* TiAsCl (P3m1), under biaxial strain of -1% in the (0001) plane: PBEsol0 computed band gap Eg 1.67 eV
* Sr2BN2Br (R-3m), under biaxial strain of -1% in the (0001) plane: revPBE+D3(BJ) strain energy Es 1.228 meV/atom, average in-plane stress (tensile positive) -0.946 GPa
* Ce2SnS5 (Pbam), +0.5% biaxial strain in the (100) plane: DFT (LDA) total magnetic moment per atom 0.17 μ_B/atom
* Y2CdSe4 (P3m1), at p = 1 GPa: B3LYP computed band gap Eg 1.42 eV
* LiRuN (P6_3mc), under biaxial strain of +1.6% in the (0001) plane: TPSS strain energy Es 8.266 meV/atom, average in-plane stress (tensile positive) 6.436 GPa
* Zr3SiO8 (P-43m), at the lattice parameters of Zr3TiO8: GW (G0W0@PBEsol) computed band gap Eg 5.57 eV
* NbSnTe4 (P3m1), +1.5% biaxial strain in the (0001) plane, other dimensions held: rVV10 mean nearest-neighbour distance 2.940 Å, minimum first-shell coordination distance d_min of Te 2.894 Å, maximum distance from Te to its first-shell neighbors 2.989 Å
* LiRuSn4 (I4/mcm): DFT-r2SCAN heat of formation -0.23 eV per atom
* ordered CuI0.25Cl0.75 (P-43m), under biaxial strain of -3% in the (111) plane: PBE0 (remark: doubtful: the pseudopotential, basis or grid may have caused an error) computed smallest valence-to-conduction band gap at the same k-point 2.362 eV
* pyrochlore Y2Mn2O7: PBE+U largest local magnetic moment (spin contribution) 3.144 Bohr magnetons
* Ga4N3P (P3m1): r2SCAN+rVV10 electronic density of states near the Fermi level (within about 0.2 eV) 0.051 states/eV per atom
* Ni2AgSn (Fm-3m): DFT (LDA) (remark: doubtful: it includes the strain energy of another functional's geometry) heat of formation -0.05 eV per atom
* TiCrC2 (R-3m), -3.6% uniaxial strain along [0001]: DFT-PBEsol (remark: without LO-TO splitting) maximum zone-center phonon frequency (no LO-TO splitting) 743 cm^-1
* rhombohedral KNbO3 (R3m): DFT-PBEsol cell volume per atom 12.8 A^3/atom; vs lab value: KNbO3 (P4mm): volume = 12.98 Å³/atom (diffraction)
* CuTa (Pm-3m): PET-OMat-S (machine-learned potential) polycrystalline shear modulus in the Voigt-Reuss-Hill approximation 25.24 GPa, Hill-averaged Young's modulus 72.42 GPa, C11 188.3 GPa, C12 183.2 GPa, C44 72.28 GPa, isotropic Poisson ratio (VRH) 0.435
* W3Co3C (Fd-3m): DFT-PBE total magnetic moment per atom 0.46 μ_B/atom